Simulation summary

Ge1 Te3 Zn2 [P3m1, trigonal] was studied in DFT (LDA), where its volume equals 30.0 Å³/atom.

Ir1 Pd1 [R-3m, rhombohedral] (-2.4% biaxial strain in the (0001) plane) was studied in DFT-PBEsol, where its volume equals 13.8 Å³/atom.

Within WC, Ag1 Al3 [Pm-3m, cubic] is found to have a volume of 16.5 Å³/atom.

Bi1 Ga1 Se2 Te1 [R3m, rhombohedral] was studied in r2SCAN+D3(BJ)-ATM, where its volume equals 27.0 Å³/atom.

Within DFT (LDA), Ge2 Ni1 Pt5 Si2 [Cm, monoclinic] (-3% biaxial strain in the (001) plane) is found to have a volume of 14.2 Å³/atom.

Ge1 Hg1 La2 O6 [P4/mmm, tetragonal] was studied in DFT-PBEsol, where its volume equals 13.6 Å³/atom.

SnPbS2 [P4/mmm] was studied in MACE-MPA-0 (machine-learned potential), where its volume equals 26.2 Å³/atom.

C1 Nb1 P1 V1 [P-6m2, hexagonal] (-1.6% biaxial strain in the (10-10) plane) was studied in DFT-PBEsol, where its volume equals 11.8 Å³/atom.

Within DFT-PBE, Al1 La2 Ni1 O6 [R-3, rhombohedral] is found to have a volume of 11.4 Å³/atom.

Within SevenNet-0 (machine-learned potential), marcasite-type RuAs2 [Pnnm, orthorhombic] (+1% uniaxial strain along [010]) is found to have a volume of 17.3 Å³/atom. In experiments on unstrained RuAs2 (Pnnm), the volume is 16.61 Å³/atom (diffraction).

Bi3 Eu3 Sb2 Zr1 [P63/mcm, hexagonal] was studied in PBE+U, where its volume equals 30.6 Å³/atom.

Hf3Ti5Si8 [Pm] was studied in PET-MAD-S 1.6 (machine-learned potential), where its volume equals 15.7 Å³/atom.

Hf1 O4 Sn1 [P-421m, tetragonal] was studied in DFT-PBEsol, where its volume equals 12.3 Å³/atom.

Within DFT-PBEsol, Ge3 Si7 [R3m, rhombohedral] is found to have a volume of 20.8 Å³/atom.

B2PN [P-4m2] (-1.6% biaxial strain in the (001) plane) was studied in PBE+D3, where its volume equals 8.4 Å³/atom.

Al2Ge4O11 [P-1] (-1% uniaxial strain along [010]) was studied in r2SCAN+D3(BJ), where its volume equals 13.4 Å³/atom.

Lu2Y [R-3m] was studied in PET-MAD-S 1.6 (machine-learned potential), where its volume equals 29.9 Å³/atom.

body-centered cubic V was studied in DFT-PBEsol, where its volume equals 13.0 Å³/atom. When it is measured, the volume is 13.82 Å³/atom (diffraction).

Within rev-vdW-DF2, C3 Ge2 Pb5 [P3m1, trigonal] (at 4.5 GPa) is found to have a volume of 22.7 Å³/atom.

Ga1 In1 S1 Se1 [P-6m2, hexagonal] (-1% uniaxial strain along [1-100]) was studied in PBE+D3(BJ), where its volume equals 25.1 Å³/atom.

Within DFT-PBE, Li2 Mo1 O6 Ti1 [Pmm2, orthorhombic] is found to have a volume of 12.6 Å³/atom.

Within PET-OMat-S+D3(BJ) (machine-learned potential), fluorite CaF2 (+2.4% biaxial strain in the (001) plane) is found to have a volume of 14.2 Å³/atom. When unstrained CaF2 (Fm-3m) is measured, the volume is 13.59 Å³/atom (diffraction).

Within DFT-PBEsol, LiNb4O5F [P4/mmm] is found to have a volume of 12.6 Å³/atom.

FePt3Ni2 [Pmmm] was studied in PET-OMat-S (machine-learned potential), where its volume equals 13.6 Å³/atom.

Pb3Ge5 [P3m1] was studied in PET-MAD-S 1.6 (machine-learned potential), where its volume equals 28.9 Å³/atom.

Within PET-OMat-S (machine-learned potential), Br3 Mg2 P1 Pb1 [P4/mmm, tetragonal] is found to have a volume of 27.3 Å³/atom.

Within DFT-PBE, cubic BaZrO3 [Pm-3m] is found to have a volume of 15.1 Å³/atom. Measurements on BaZrO3 (Pm-3m) find a volume of 14.73 Å³/atom (diffraction).

Within DFT-r2SCAN, Zr3Si3N8 [P31c] is found to have a volume of 13.5 Å³/atom.

IrPt5GeSi5 [Pm] was studied in PET-OMat-S (machine-learned potential), where its volume equals 15.0 Å³/atom.

Bi2 Cd3 Cl8 S2 [C2/m, monoclinic] was studied in PET-OMAD-S+D3(BJ) (machine-learned potential), where its volume equals 24.6 Å³/atom.

Within PET-OMat-S (machine-learned potential), HfZr3O8 [R-3m] (at 7.5 GPa) is found to have a volume of 10.8 Å³/atom.

C1 N3 Nb2 Ta2 [I4/mmm, tetragonal] was studied in DFT-r2SCAN, where its volume equals 10.8 Å³/atom.